First-principles data

[HSE06] Hf(AsO4)Cl (C2/m, no. 12): calculated smallest valence-to-conduction band separation at the same k-point = 5.15 eV
[HSE06] Rb5I3BrCl (R3m): calculated smallest valence-to-conduction band separation at the same k-point = 4.87 eV
[r²SCAN+rVV10] Sr2AlOsO6 (C2): calculated smallest valence-to-conduction band separation at the same k-point = 1.08 eV
[HSE06] Si2O3ClF (P1): calculated smallest valence-to-conduction band separation at the same k-point = 7.59 eV
[r²SCAN+U+rVV10] K2NiCoCl6 (P-3m1, no. 164): calculated smallest valence-to-conduction band separation at the same k-point = 2.95 eV
[HSEsol] Cs2AgCuBr6 (I4/mmm, no. 139): calculated smallest valence-to-conduction band separation at the same k-point = 0.41 eV, crystallographic density D_x = 4.92 g/cc, E_compound − E_competing phases = 20 meV/atom
[HSE06] skutterudite CoAs3: calculated smallest valence-to-conduction band separation at the same k-point = 0.66 eV [lab value: band gap = 0.25 eV (thermal gap, approximate)]
[r²SCAN0] Li2CO3 (P63/mcm): calculated smallest valence-to-conduction band separation at the same k-point = 7.65 eV, crystallographic density D_x = 2.59 g/cc, E_compound − E_competing phases = 49 meV/atom [lab value: Li2CO3 (C2/c): optical gap = 7.5 eV (roughly, between 7.1 and 7.6 eV by the onset's assumed shape, at 295 K, by reflection electron energy loss spectroscopy), density = 2.11 g/cm³ (273 K)]
[r²SCAN+U] Zr2MoO4(PO4)2 (C2/c): calculated smallest valence-to-conduction band separation at the same k-point = 3.56 eV
[r2SCAN] BaBiO(BO3) (P21/m, no. 11): calculated smallest valence-to-conduction band separation at the same k-point = 4.41 eV
[r2SCAN] Li6BBiN2 (P1, no. 1): calculated smallest valence-to-conduction band separation at the same k-point = 1.91 eV
[r2SCAN] Si7B6O23 (Ima2, no. 46): calculated smallest valence-to-conduction band separation at the same k-point = 6.90 eV